DFT results

r2SCAN+D3(BJ)-ATM run on monoclinic C22H14N2 [No. 14], at p = 1.5 GPa finished: V/N = 8.4 Å3/atom; vs measured: C22H14N2 (P21/c) at ambient pressure: volume = 9.59 Å³/atom (293 K, diffraction)
HSE run on tetragonal La2YO2 [No. 139] finished: density of states N(E) averaged over approximately EF ± 0.2 eV = 0.756 states/eV per atom
HSE run on tetragonal In2ScPd3 [No. 123] finished: density of states N(E) averaged over approximately EF ± 0.2 eV = 0.298 states/eV per atom
rev-vdW-DF2 run on trigonal HfSn4Se10 [No. 164], biaxially strained by +0.75% in the (0001) plane finished: calculated VBM–CBM gap = 0.32 eV
r²SCAN run on rhombohedral Ga4B3N6As [No. 160] finished: V/N = 10.2 Å3/atom
r²SCAN run on Pb3HfTi2O9 [P4/mmm], at 1.5 GPa finished: unit-cell edge length a = 4.007 angstrom, c-axis lattice parameter = 11.91 angstrom, crystallographic density Dx = 9.029 g/cm3, average nearest-neighbor distance ⟨dNN⟩ = 2.130 angstrom, mean bond length between the Hf site and its 6 nearest neighbours = 2.033 angstrom
r2SCAN+SOC run on hexagonal zinc polonide [No. 186], under biaxial strain of +3% in the (0001) plane, other dimensions fixed finished: strain energy per atom = 15.30 meV per atom, average in-plane stress (σxx + σyy)/2 (tensile > 0) = 2.368 GPa
r²SCAN run on tetragonal Ni5GaP [No. 123], under biaxial strain of +1.6% in the (100) plane, other dimensions fixed finished: calculated VBM–CBM gap = 0.00 eV
vdW-DF-cx run on tetragonal Pt4Cd3Al [No. 139] finished: V/N = 16.3 Å3/atom
rVV10 run on triclinic C4H5NO4S [No. 2], biaxially strained by +4.5% in the (001) plane finished: strain energy per atom = 2.306 meV per atom, average in-plane stress (σxx + σyy)/2 (tensile > 0) = 0.805 GPa
PET-MAD-S 1.6 (machine-learned potential) run on tetragonal Y4Au3Sb [No. 139], keeping the Ca4Au3Sb lattice finished: B0 = 72 GPa
r²SCAN run on tetragonal Ga8P7Sb [No. 121], biaxially strained by +0.8% in the (001) plane finished: V/N = 21.4 Å3/atom